1. hexagonal NbSi$_{2}$, (0001) face, 4.4 Å slab: vdW-DF-C09 (remark: doubtful: it includes the strain energy of another functional's geometry) surface energy γ 2.58 J m-2
2. CdI2-type GeI$_{2}$ (No. 164), 2D sheet, 1-layer slab: LDA calculated band gap E$_{g}$ 2.01 eV [lab value: bulk GeI2 (P-3m1): band gap 2.59 eV (optical measurement)]
3. GeSi2N4 (P21/m), (010) surface, 4.5 Å film: PBE VBM depth below vacuum 5.90 eV
4. Mg2Ni3P (R-3m), neutral P-on-Mg antisite, 24-atom cell: PBE density of states within about 0.4 eV of the Fermi energy 0.508 states/eV per atom
5. Sc$_{3}$B$_{5}$As$_{8}$ (No. 6), selenium incorporated on the arsenic sublattice (site 8 of 8), 1 of 16 replaced: SevenNet-0 (machine-learned potential) substitution energy E$_{sub}$ -0.73 eV
6. platinum palladium silicide PtPdSi$_{2}$ (No. 9): PBE lattice parameter a 7.101 Å, lattice parameter b 12.15 Å, lattice constant c 5.640 Å, conventional-cell β 90.05 °
7. TaW5Mo2 (Pm), Bi substituting for W (next to 2 Mo and 6 W), 1 in 20: PBEsol substitution energy E$_{sub}$ 3.20 eV
8. Fe-Co compound FeCo (No. 221), (110) face, 7.9 Å slab: PBEsol average nearest-neighbor distance 2.377 Å, film thickness (nucleus to nucleus) 5.992 Å, minimum distance between any two atoms 2.329 Å
9. cobalt tungsten phosphide CoWP (No. 62), (001) face, 13.4 Å slab: PBE work function Φ 4.35 eV
10. Mo$_{2}$S$_{2}$SeTe (No. 6), 2D sheet, 2-layer: PBE (remark: doubtful) VBM depth below vacuum 4.29 eV
11. Pb$_{2}$CGe (No. 160): LDA calculated band gap E$_{g}$ 0.00 eV
12. wurtzite LiCl, (11$\bar{2}$0) face, 7.9 Å slab: PBE+D3(BJ) VBM depth below vacuum 7.60 eV
13. hafnium tantalum carbide Hf$_{2}$TaC$_{3}$ (No. 139): MACE-MPA-0 (machine-learned potential) formation energy per atom -0.93 eV per atom
14. AlInPSb (No. 160), (11$\bar{2}$0) face, 6.4 Å slab: r2SCAN average nearest-neighbor distance 2.466 Å, film thickness (nucleus to nucleus) 4.920 Å, minimum distance between any two atoms 2.303 Å
15. sodium chromium oxide Na$_{2}$CrO$_{4}$ (No. 63), cadmium incorporated on the sodium sublattice (4-fold site), 1 of 12 replaced: r2SCAN lattice parameter a 5.861 Å, lattice parameter b 9.174 Å, lattice constant c 7.037 Å, mean dopant–neighbour distance over the 4 closest atoms 2.248 Å
16. hafnium tin sulfide HfSn$_{3}$S$_{8}$ (No. 8), antimony incorporated on the tin sublattice (site 3 of 3), 1 of 6 replaced: r2SCAN+D3(BJ)-ATM (remark: doubtful: it includes the strain energy of another functional's geometry) substitution energy E$_{sub}$ 1.14 eV
17. barium strontium titanium oxide BaSrTi$_{2}$O$_{6}$ (No. 160): PBE (remark: doubtful: the cell and its end members may not have kept one structure) energy of mixing ΔE$_{mix}$ (reference states: BaTiO$_{3}$ and SrTiO$_{3}$, both in space group R3m) 9.360 meV atom⁻¹
18. R8 Sn (No. 148), (11$\bar{2}$0) face, 12.7-Å-thick slab passivated with hydrogen: PBEsol conduction band minimum below the vacuum level 4.28 eV
19. In2S3 (R-3c), Hg substituting for In, 1 in 12: PW91 (remark: doubtful) M$_{tot}$ per cell 0.000 μ_B, maximum spin magnetic moment on a single atom 0.000 μ_B
20. Ta-W compound Ta$_{3}$W$_{4}$ (No. 146), neutral tungsten vacancy (site 2 of 2), W-rich case, periodic cell with 35 atoms: PET-OMat-S (machine-learned potential) energy of formation 3.95 eV
21. Zr$_{3}$HfC$_{3}$N (No. 160), neutral antisite hafnium on the zirconium sublattice (site 1 of 3), 32-site supercell, all Δμ = 0 relative to the elemental phases: PET-OMat-S (machine-learned potential) energy of formation -0.16 eV
22. tin sulfide SnS$_{2}$ (No. 227), neutral antisite tin on the sulfur sublattice, S-rich case, periodic cell with 24 atoms: PBE+D3(BJ) (remark: doubtful: it includes the strain energy of another functional's geometry) energy of formation 2.42 eV
23. rock salt TiN (No. 225), tin incorporated on the titanium sublattice, 1 of 16 replaced: PBE (remark: doubtful: it includes the strain energy of another functional's geometry) substitution energy E$_{sub}$ 7.19 eV
24. GaS, sheet: PBEsol calculated band gap E$_{g}$ 2.46 eV